Compound & Symmetry & Case & Theory & Remark & Computed band gap [eV] & lab value \\
\hline
orthorhombic C$_2$H$_2$N$_2$S$_2$ & Pbca, orthorhombic & external pressure of 4.5 GPa & LDA & doubtful: the cells may differ in a second way, such as a distortion that only some of them made, so their differences needn't come from the stated change & 2.51 & - \\
orthorhombic ordered W$_{0.5}$Mo$_{0.5}$S$_2$ & Cmm2, orthorhombic & - & LDA & - & 0.87 & W0.5Mo0.5S2 (alloy, P63/mmc): band gap 1.4 eV (photoluminescence at ambient conditions) \\